Relaxed structures from a DFT study of Si on Zn's site in ZnTe (F-43m); neutral, Si relaxed off the site, like an interstitial beside a vacancy

They can include metastable forms, forms that only their symmetry keeps from distorting, and reference structures, such as a clean host or a free molecule. Many lattices were held, and may come from another functional.

A supercell with the defect (1 Si, 32 Te and 31 Zn atoms), relaxed in r2SCAN:
64
Lattice="0 12.228 0 -12.228 0 0 0 0 12.228" pbc="T T T"
Zn -9.14 3.089 0.049
Zn -6.094 6.135 0
Zn -3.085 3.07 0.062
Zn -9.16 9.144 0.063
Zn -2.998 9.228 0.105
Te -1.415 10.813 1.414
Te -7.609 4.619 1.539
Te -1.53 4.61 1.53
Te -4.576 7.652 1.533
Te -7.617 10.698 1.529
Te -10.7 1.526 1.558
Te -4.577 1.508 1.553
Te -10.721 7.652 1.555
Zn -0.108 9.231 3
Zn -2.999 12.121 2.997
Zn -6.113 3.048 3.058
Zn -0.062 3.067 3.083
Zn -9.18 6.116 3.059
Zn -3.078 6.115 3.077
Zn -6.112 9.152 3.077
Zn -9.158 12.164 3.084
Te -7.651 1.527 4.577
Te -1.553 1.506 4.576
Te -10.701 4.577 4.577
Te -4.593 4.577 4.593
Te -7.65 7.636 4.593
Te -1.534 7.652 4.576
Te -10.72 10.673 4.577
Te -4.574 10.693 4.576
Zn -12.22 0.005 6.092
Zn -6.093 -0.001 6.091
Zn -3.057 3.047 6.111
Zn -9.178 3.05 6.118
Zn -6.122 6.106 6.123
Zn 0.001 6.134 6.092
Zn -9.179 9.17 6.114
Zn -3.075 9.15 6.114
Te -10.706 1.524 7.641
Te -4.579 1.528 7.648
Te -7.648 4.581 7.648
Te -1.54 4.62 7.608
Te -7.608 10.689 7.609
Te -1.529 10.7 7.618
Te -10.701 7.65 7.65
Te -4.593 7.636 7.651
Zn -0.05 3.091 9.139
Zn -9.139 12.18 9.138
Zn -6.118 3.05 9.178
Zn -9.179 6.111 9.179
Zn -3.059 6.115 9.18
Zn -0.062 9.144 9.158
Zn -6.113 9.17 9.181
Zn -3.086 12.168 9.157
Te -7.641 1.523 10.705
Te -1.56 1.528 10.7
Te -10.706 4.587 10.706
Te -4.579 4.578 10.7
Te -7.651 7.65 10.701
Te -1.553 7.651 10.72
Te -10.701 10.669 10.7
Te -4.576 10.675 10.72
Si -11.202 1.027 11.2
Zn -6.092 0.006 12.22
Zn -12.222 6.136 12.223

A supercell with the defect (1 Si, 108 Te and 107 Zn atoms), relaxed in r2SCAN:
216
Lattice="0 18.342 0 -18.342 0 0 0 0 18.342" pbc="T T T"
Zn -6.109 0 -0.001
Zn -15.252 3.091 0.046
Zn -9.169 3.058 0.002
Zn -6.112 6.112 0.001
Zn -15.284 9.173 0.002
Zn -9.165 9.177 0.001
Zn -3.058 9.175 0.004
Zn -12.23 12.23 0.001
Zn -6.107 12.235 0.007
Zn 0.001 12.233 -0.001
Zn -9.167 15.284 0.004
Zn -3.087 3.068 0.059
Zn -15.277 15.256 0.06
Zn -3.003 15.34 0.103
Te -1.423 16.918 1.422
Te -10.697 1.529 1.531
Te -13.724 4.618 1.542
Te -7.639 4.583 1.53
Te -1.53 4.602 1.531
Te -16.813 7.646 1.531
Te -4.587 7.643 1.529
Te -10.69 7.652 1.532
Te -13.759 10.703 1.529
Te -7.64 10.702 1.529
Te -1.53 10.702 1.53
Te -10.699 13.755 1.529
Te -4.584 13.758 1.532
Te -13.739 16.81 1.53
Te -7.639 16.812 1.53
Te -16.815 1.525 1.558
Te -4.582 1.503 1.552
Te -16.841 13.761 1.553
Zn -0.108 15.341 3.004
Zn -3.003 18.236 2.999
Zn -6.111 3.048 3.057
Zn -12.224 3.055 3.061
Zn -0.059 3.063 3.085
Zn -15.287 6.118 3.061
Zn -9.169 6.112 3.058
Zn -3.067 6.119 3.068
Zn -12.23 9.174 3.057
Zn -6.116 9.171 3.059
Zn -0.003 9.175 3.058
Zn -15.294 12.232 3.055
Zn -9.171 12.225 3.059
Zn -3.064 12.231 3.063
Zn -12.224 15.274 3.068
Zn -6.111 15.278 3.063
Zn -15.276 18.28 3.086
Zn -9.167 18.338 3.058
Te -13.767 1.525 4.577
Te -7.643 1.527 4.588
Te -1.553 1.501 4.581
Te -16.816 4.575 4.577
Te -10.697 4.585 4.588
Te -4.587 4.582 4.588
Te -13.757 7.645 4.588
Te -7.643 7.641 4.587
Te -1.528 7.643 4.587
Te -16.815 10.7 4.588
Te -10.701 10.699 4.587
Te -4.588 10.695 4.588
Te -13.76 13.754 4.588
Te -7.647 13.753 4.589
Te -1.535 13.758 4.584
Te -16.84 16.789 4.582
Te -10.699 16.813 4.587
Te -4.583 16.808 4.583
Zn -12.23 0 6.112
Zn 0.001 0.001 6.109
Zn -3.055 3.047 6.111
Zn -15.289 3.052 6.117
Zn -9.169 3.055 6.116
Zn -12.227 6.115 6.113
Zn -6.114 6.113 6.115
Zn 0.001 6.111 6.112
Zn -15.287 9.173 6.115
Zn -9.172 9.17 6.115
Zn -3.058 9.171 6.117
Zn -12.229 12.227 6.115
Zn -6.115 12.227 6.116
Zn -0.007 12.236 6.106
Zn -15.293 15.287 6.112
Zn -9.171 15.283 6.117
Zn -3.062 15.28 6.112
Zn -6.105 18.335 6.105
Te -16.815 1.527 7.644
Te -10.701 1.528 7.641
Te -4.588 1.527 7.642
Te -13.757 4.585 7.638
Te -7.643 4.585 7.643
Te -1.529 4.583 7.639
Te -16.814 7.641 7.641
Te -10.7 7.642 7.644
Te -4.587 7.641 7.643
Te -13.757 10.699 7.643
Te -7.644 10.698 7.644
Te -1.529 10.703 7.639
Te -16.815 13.754 7.643
Te -10.701 13.755 7.643
Te -4.588 13.754 7.647
Te -13.758 16.813 7.639
Te -7.638 16.813 7.638
Te -1.529 16.812 7.64
Zn -15.284 -0.001 9.169
Zn -9.163 -0.001 9.163
Zn -12.228 3.058 9.169
Zn -6.115 3.055 9.169
Zn -0.001 3.058 9.169
Zn -15.284 6.114 9.169
Zn -9.171 6.113 9.172
Zn -3.056 6.112 9.168
Zn -12.228 9.17 9.172
Zn -6.115 9.17 9.172
Zn -0.001 9.178 9.164
Zn -15.286 12.227 9.169
Zn -9.172 12.227 9.172
Zn -3.059 12.226 9.171
Zn -12.229 15.285 9.168
Zn -6.116 15.284 9.172
Zn -0.003 15.284 9.167
Zn -3.057 18.339 9.168
Te -13.756 1.529 10.697
Te -7.641 1.528 10.701
Te -1.531 1.53 10.696
Te -16.813 4.586 10.698
Te -10.7 4.585 10.7
Te -4.588 4.585 10.696
Te -13.757 7.642 10.7
Te -7.644 7.642 10.7
Te -1.531 7.653 10.689
Te -16.814 10.701 10.701
Te -10.7 10.698 10.7
Te -4.587 10.699 10.701
Te -13.756 13.753 10.696
Te -7.643 13.755 10.701
Te -1.528 13.755 10.699
Te -16.812 16.81 10.696
Te -10.688 16.81 10.688
Te -4.587 16.813 10.7
Zn -18.336 0.004 12.213
Zn -12.207 0.004 12.206
Zn -6.112 0 12.231
Zn -15.284 3.058 12.225
Zn -9.169 3.058 12.228
Zn -3.061 3.057 12.223
Zn -18.337 6.135 12.207
Zn -12.228 6.113 12.229
Zn -6.113 6.114 12.228
Zn -15.284 9.173 12.228
Zn -9.171 9.171 12.229
Zn -3.057 9.174 12.23
Zn -12.227 12.229 12.228
Zn -6.114 12.228 12.23
Zn 0 12.23 12.231
Zn -15.285 15.28 12.223
Zn -9.169 15.285 12.23
Zn -3.066 15.275 12.224
Te -1.544 4.62 13.723
Te -13.722 16.799 13.722
Te -1.53 16.812 13.739
Te -16.817 1.526 13.754
Te -10.698 1.529 13.755
Te -4.578 1.527 13.765
Te -13.758 4.584 13.759
Te -7.638 4.584 13.757
Te -16.813 7.645 13.756
Te -10.7 7.642 13.757
Te -4.589 7.646 13.757
Te -13.757 10.704 13.757
Te -7.643 10.699 13.757
Te -1.529 10.703 13.759
Te -16.815 13.764 13.766
Te -10.697 13.754 13.757
Te -4.588 13.754 13.76
Te -7.639 16.813 13.759
Zn -0.047 3.094 15.25
Zn -15.25 18.295 15.249
Zn -9.169 -0.001 15.285
Zn -12.225 3.057 15.284
Zn -6.117 3.053 15.29
Zn -15.284 6.117 15.284
Zn -9.169 6.114 15.284
Zn -3.062 6.121 15.286
Zn -12.228 9.173 15.284
Zn -6.116 9.173 15.287
Zn -0.001 9.173 15.285
Zn -15.289 12.225 15.29
Zn -9.169 12.227 15.287
Zn -3.057 12.23 15.294
Zn -12.223 15.28 15.287
Zn -6.112 15.285 15.294
Zn -0.06 15.256 15.275
Zn -3.087 18.284 15.274
Te -13.755 1.525 16.816
Te -7.644 1.527 16.816
Te -1.56 1.528 16.813
Te -16.818 4.589 16.817
Te -10.697 4.586 16.813
Te -4.578 4.578 16.815
Te -13.756 7.645 16.813
Te -7.642 7.641 16.814
Te -1.532 7.646 16.812
Te -16.815 10.698 16.816
Te -10.701 10.701 16.814
Te -4.588 10.699 16.815
Te -13.766 13.764 16.816
Te -7.643 13.754 16.815
Te -1.553 13.76 16.839
Te -16.815 16.783 16.814
Te -10.696 16.81 16.812
Te -4.582 16.79 16.838
Si -17.314 1.029 17.311
Zn -12.215 0.004 18.337
Zn -18.339 6.128 18.338
Zn -12.208 6.134 18.336

A supercell with the defect (1 Si, 32 Te and 31 Zn atoms), relaxed in HSE06 with r2SCAN's correction to the forces for the k-mesh:
64
Lattice="0 12.2754 0 -12.2754 0 0 0 0 12.2754" pbc="T T T"
Zn -9.169 3.107 0.053
Zn -3.086 3.078 0.063
Zn -9.197 9.19 0.063
Zn -3.011 9.263 0.115
Te -1.422 10.853 1.421
Te -10.748 1.526 1.541
Te -1.534 4.631 1.533
Te -4.597 7.678 1.541
Te -7.644 10.742 1.534
Te -4.591 1.511 1.558
Te -7.639 4.637 1.551
Te -10.764 7.684 1.558
Zn -0.114 9.264 3.011
Zn -3.01 12.161 3.011
Zn -6.134 3.054 3.07
Zn -0.063 3.077 3.085
Zn -9.221 6.143 3.072
Zn -3.088 6.139 3.088
Zn -6.135 9.188 3.088
Zn -9.198 12.212 3.086
Te -7.684 1.53 4.594
Te -1.557 1.511 4.591
Te -10.745 4.591 4.593
Te -4.612 4.594 4.611
Te -7.682 7.665 4.611
Te -1.54 7.678 4.597
Te -10.764 10.717 4.591
Te -4.597 10.735 4.597
Zn -12.264 0.011 6.116
Zn -6.12 0.002 6.12
Zn -9.216 3.06 6.141
Zn -3.072 3.054 6.132
Zn -6.147 6.129 6.147
Zn -12.273 6.155 6.12
Zn -9.222 9.204 6.134
Zn -3.087 9.187 6.135
Te -1.552 4.637 7.638
Te -7.639 10.724 7.639
Te -1.534 10.742 7.644
Te -10.747 1.529 7.679
Te -4.594 1.53 7.684
Te -7.68 4.597 7.678
Te -10.746 7.681 7.684
Te -4.612 7.665 7.681
Zn -6.143 3.061 9.214
Zn -0.054 3.107 9.168
Zn -9.216 6.135 9.215
Zn -3.072 6.143 9.221
Zn -6.134 9.205 9.222
Zn -0.064 9.19 9.198
Zn -9.169 12.223 9.169
Zn -3.087 12.213 9.198
Te -7.679 1.528 10.747
Te -1.541 1.527 10.748
Te -10.747 4.596 10.747
Te -4.594 4.591 10.745
Te -7.685 7.681 10.745
Te -10.748 10.734 10.748
Te -1.558 7.684 10.764
Te -4.591 10.717 10.764
Si -11.235 1.04 11.235
Zn -6.115 0.011 12.264
Zn -12.264 6.159 12.264
Zn -6.12 6.155 12.273

A supercell with the defect (1 Si, 32 Te and 31 Zn atoms), relaxed in PBEsol with r2SCAN's correction to the forces for the k-mesh:
64
Lattice="0 12.1413 0 -12.1413 0 0 0 0 12.1413" pbc="T T T"
Zn -3.058 3.042 0.06
Zn -9.078 3.063 0.073
Zn -9.098 9.084 0.06
Zn -2.964 9.176 0.114
Te -1.362 10.779 1.362
Te -10.639 1.502 1.544
Te -4.543 1.492 1.545
Te -7.551 4.591 1.533
Te -1.519 4.578 1.519
Te -10.649 7.598 1.545
Te -4.536 7.605 1.519
Te -7.563 10.622 1.519
Zn -6.07 3.022 3.039
Zn -9.118 6.073 3.04
Zn -0.113 9.177 2.964
Zn -2.963 12.028 2.964
Zn -0.061 3.042 3.056
Zn -3.053 6.075 3.053
Zn -6.065 9.089 3.053
Zn -9.099 12.081 3.058
Te -7.601 1.514 4.548
Te -1.544 1.492 4.543
Te -10.627 4.54 4.547
Te -1.518 7.605 4.536
Te -10.649 10.596 4.543
Te -4.535 10.623 4.536
Te -4.56 4.546 4.559
Te -7.595 7.583 4.559
Zn -6.047 0.003 6.048
Zn -12.138 6.093 6.047
Zn -12.135 0.005 6.052
Zn -9.118 3.024 6.082
Zn -3.04 3.022 6.068
Zn -6.078 6.064 6.078
Zn -9.119 9.101 6.07
Zn -3.052 9.088 6.066
Te -1.534 4.591 7.55
Te -10.635 1.507 7.604
Te -4.549 1.515 7.601
Te -7.595 4.548 7.594
Te -10.628 7.593 7.601
Te -4.56 7.583 7.595
Te -7.551 10.609 7.551
Te -1.519 10.623 7.563
Zn -6.084 3.025 9.116
Zn -0.074 3.063 9.078
Zn -9.118 6.059 9.117
Zn -3.041 6.073 9.118
Zn -6.07 9.102 9.119
Zn -0.061 9.084 9.099
Zn -9.078 12.07 9.078
Zn -3.058 12.081 9.099
Te -7.604 1.507 10.635
Te -1.544 1.501 10.639
Te -10.635 4.536 10.634
Te -4.549 4.54 10.626
Te -7.601 7.593 10.627
Te -1.545 7.598 10.65
Te -10.639 10.597 10.639
Te -4.543 10.596 10.65
Si -11.066 1.075 11.066
Zn -6.052 0.006 12.135
Zn -12.135 6.088 12.135
Zn -6.047 6.093 12.138
